- (10-10) Mo2Ni3P surface (P6_3/mmc), 4.1 Å slab: GGA-PBEsol E_vac − EF 4.60 eV
- As2Ga5InSb4 (P3m1), neutral antimony vacancy (site 4 of 4), 36-atom supercell, elemental reference states: GGA-PBEsol (remark: doubtful) formation energy E_f 2.53 eV
- CdHg2SeTe2 (P3m1), (11-20) surface, 9.2 Å film: GGA-PBE theoretical minimum direct energy gap 0.822 eV
- ordered In0.75Ga0.25Se0.5S0.5 (P3m1), neutral sulfur vacancy (next to 3 In), 32-atom supercell, elemental reference states: PBEsol+D3 (remark: doubtful: it includes the strain energy of another functional's geometry) formation energy E_f 2.63 eV
- (11-20) C2HfNb surface (R-3m), 4.8 Å slab: GGA-PBE nearest-neighbor distance averaged over all atoms 2.198 Å, film thickness (nucleus to nucleus) 3.200 Å, minimum interatomic distance 2.159 Å
- HgNa4P2 (R-3m): r²SCAN lattice parameter a 4.966 Å, unit-cell edge length c 25.52 Å [measured: a = 5.008 Å (single crystal, single-crystal X-ray diffraction)]
- Ge2PBr, Te substituting for Br in a sheet, 1 in 8: GGA-PBE (remark: doubtful) E_vac − EF 5.10 eV
- (1 1 0) AgCu surface (P4/nmm), 4.0 Å slab: PET-OMAD-S (machine-learned potential) E_surf 1.39 J/m2
- matlockite-type calcium hydride bromide, atomically thin sheet, 2L: r²SCAN+D3(BJ) cleaving energy 0.30 J/m2
- ordered W0.5Mo0.5N (Imm2): r²SCAN (remark: doubtful: it includes the strain energy of another functional's geometry) enthalpy of formation -0.30 eV per atom
- CoPd, (100) film, about 8 Å thick ({110} on the underlying cubic axes), with Cu for the outermost Pd: GGA-PBEsol magnetization M 1.02 μB per atom
- (1 1 0) AgPt2Zn surface (P4/mmm), 4.0 Å slab: GGA-PBE (remark: doubtful) mean density of states in a window of roughly ±0.2 eV centred on EF 0.599 states/eV per atom
- (1 1 0) AgLi2Sn surface (Fm-3m), 8.9 Å slab: LDA nearest-neighbor distance averaged over all atoms 2.785 Å, film thickness (nucleus to nucleus) 7.769 Å
- ordered Zn0.75Cd0.25Te0.5Se0.5 (Fmm2): PET-MAD-S 1.6 (machine-learned potential) enthalpy of formation -0.69 eV per atom
- ordered Mg0.25Zn0.75O (Cm), substitutional manganese on the zinc site (site 2 of 3), 1 out of 12: r²SCAN total magnetization of the cell 5 μ_B, max. atomic spin moment ms 3.970 μ_B
- CdO (F-43m), (110) surface, 5.4 Å film: PBE+SOC E_vac − E_VBM 5.27 eV
- (11-20) ordered InP0.5Sb0.5 surface (R3m), 6.7 Å slab: GGA-PBE electron affinity (EA) 4.40 eV
- silicon carbide (Pm): GGA-PBEsol mean density of states in a window of roughly ±0.4 eV centred on EF 0.124 states/eV per atom
- ordered In0.25Ga0.75Te0.5Se0.5 (P3m1), substitutional arsenic on the selenium site (site 1 of 2), with 25% arsenic: r²SCAN+D3(BJ) (remark: doubtful) total magnetization of the cell 0.100 μ_B, max. atomic spin moment ms 0.023 μ_B
- pyrochlore cadmium pyroantimonate, neutral antimony vacancy, 44-atom supercell: GGA-PBEsol total magnetization of the cell 5.001 μ_B, max. atomic spin moment ms 0.730 μ_B
- In2SeS (R3m), sheet, 3 layers: WC theoretical E_gap 0.83 eV
- (0 1 0) Ag2CuSn surface (P2_1/m), 9.1 Å slab: GGA-PBE mean density of states in a window of roughly ±0.2 eV centred on EF 0.270 states/eV per atom
- (11-20) HfMoN2 surface (P-6m2), 9.1 Å slab: r²SCAN E_vac − EF 2.78 eV
- Cr3Fe4 (C2/m): MEAM (force field) Voigt–Reuss–Hill shear modulus 86.37 GPa, Hill Young's modulus EH 223.9 GPa